Simulation summary

Formula; Space group; Case; Functional; Remark; Result; experiment
trigonal RbLiGeF6; P312; applied [0001]–[1-100] shear of +3.6%; AM05; -; calculated band gap 6.49 eV; -
cubic MgZrRu4; F-43m; ε_biax = +1% in the (001) plane; OFR2; -; "density of states within about 0.2 eV of the Fermi level 1.132 states/eV per atom; energy relative to the unstrained cell 1.204 meV/atom; mean in-plane stress, positive in tension 1.345 GPa"; -
CaMgTl2BrCl5; P1; at 2 GPa; PET-MAD-S 1.6 (machine-learned potential); -; volume 26.0 Å³/atom; -
orthorhombic CaTa2O6; Imm2; -; MACE-MPA-0 (machine-learned potential); -; lowest optical phonon at the zone centre (negative if imaginary) -70.81 cm⁻¹; -
CdSb-type ZnAs; -; under an applied pressure of 12 GPa; DFT-r2SCAN; -; volume 17.2 Å³/atom; ZnAs (Pbca) at ambient pressure: volume = 19.46 Å³/atom (100 K, diffraction)
orthorhombic CsKPdCl4; Pmmm; ε_biax = +3% in the (001) plane; B3PW91; -; calculated band gap 3.57 eV; -
β-white P; -; under an applied pressure of 1 GPa; r²SCAN+D3(BJ); without LO-TO splitting; highest zone-center phonon 622 cm-1; P (orthorhombic A17 black phosphorus, Cmce) at ambient pressure: highest zone-centre phonon = 467 cm⁻¹ (Raman)
monoclinic CaZnP; C2/m; +3% [010] uniaxial strain, lateral dimensions fixed; DFT-PBEsol; -; lowest optical phonon at the zone centre (negative if imaginary) 122.6 cm⁻¹; -
cubic AgSeF6; Fm-3m; -; rSCAN; -; calculated band gap 0.00 eV; -
Sn4O2F2IBr; Cmm2; -; SG4; doubtful: it includes the strain energy of another functional's geometry; energy of mixing from Sn2OFBr and Sn2OFI in the Cmme structure 17.45 meV/atom; -
rhombohedral PbMnF6; R-3; -; BEEF-vdW; -; calculated band gap 2.23 eV; -
orthorhombic Ca2PdCuAl4; Amm2; -; DFT-PBEsol; -; "lowest optical phonon at the zone centre (negative if imaginary) 112.2 cm⁻¹; electron-phonon coupling constant λ 0.297; electrons' mean free path at 300 K 10.32 nm"; -
HfRhP; F-43m; -; DFT-PBEsol; -; volume 17.1 Å³/atom; -
monoclinic Mg2CdTeSe2; P2_1; -; optB88-vdW; -; formation energy -0.98 eV/atom; -
brookite (TiO2); -; applied [100]–[001] shear of +4.5%; DFT (LDA); -; calculated smallest direct gap 2.294 eV; unstrained TiO2 (brookite, Pbca): band gap = 3.1 eV
As2S2Se; R3m; -; HSE06+D3(BJ); -; electron effective mass 0.23 m_e; -
cubic RbNa2Bi; Fm-3m; -; DFT-PBEsol; -; lowest optical phonon at the zone centre (negative if imaginary) 65.99 cm⁻¹; -
trigonal CaCu2Te2; P-3m1; -; DFT-HSE06; -; "density 5.815 g/cm³; mean distance to the nearest neighbour 2.756 Å; lattice constant a 4.385 Å; lattice constant c 7.243 Å; mean distance from the Ca site to its 12 nearest neighbours 3.421 Å"; -
monoclinic TaNb3V; Cm; -; DFT-PBEsol; -; bulk modulus 188 GPa; -
tetragonal VMn2; I4/mmm; -; WC; -; volume 11.3 Å³/atom; -
Zr2N; I41/amd; +3% biaxial strain in the (001) plane; DFT-PBEsol; -; "density of states within about 0.2 eV of the Fermi level 0.504 states/eV per atom; energy relative to the unstrained cell 30.70 meV/atom; mean in-plane stress, positive in tension 9.437 GPa"; -
CuAgCdGeS2Te2; P1; -; DFT (LDA); -; volume 24.0 Å³/atom; -
Sr3PbS4; P4/mmm; -; DFT-HSE06; -; calculated band gap 1.96 eV; -
monoclinic PbBr3; C2/m; applied [100]–[010] shear of +3.38%; r²SCAN+rVV10; -; "energy relative to the unstrained cell 1.477 meV/atom; shear stress 0.418 GPa"; -